formula  symmetry  case  lab value  method  remark  largest spin moment on one atom [μB]
VNbO4  I-4m2  (100)-oriented surface, 3.9 Å thin film  -  DFT-r2SCAN  -  1.747
CrSiTe3 (chromium silicon tritelluride)  R-3  -  ordered moment = 2.86 μB (layered rhombohedral, single crystal, for Cr, 2 K, dc magnetization)  DFT-HSE06  -  3.428
GaAl5N6  P31m  neutral gallium on the nitrogen site (site 1 of 3), 36-site supercell  -  DFT-PBE  doubtful  0.541
CdCl2-type cobaltous chloride  -  2D sheet, layer number N = 1  -  LAK  -  2.667
CdZnSeTe  R3m  neutral vacant cadmium site, 28-site supercell  -  PBE+D4  -  0.000
YAlO3 (yttrium monoaluminate)  R32  neutral native yttrium interstitial, 40-site supercell  -  DFT-r2SCAN  doubtful  0.132
Na6MnCl8  Fm-3m  -  -  DFT-PBE  -  4.460
EuPb3Te4  Pm-3m  -  -  revPBE  -  7.016
rhombohedral barium metatitanate  R3m  neutral vacant barium site, 35-site supercell  -  PBEsol+U  -  0.111
KMnO2  Pnma  -  -  vdW-DF-cx  -  3.393
hexagonal perovskite rubidium nickel trichloride  -  -  ordered moment = 1.6 μB (for Ni, extrapolated to 0 K)  DFT-r2SCAN  not the ground state  1.573
Li3N  P6/mmm  neutral Li vacancy (6-fold site), 32-atom cell  -  DFT-PBEsol  -  0.263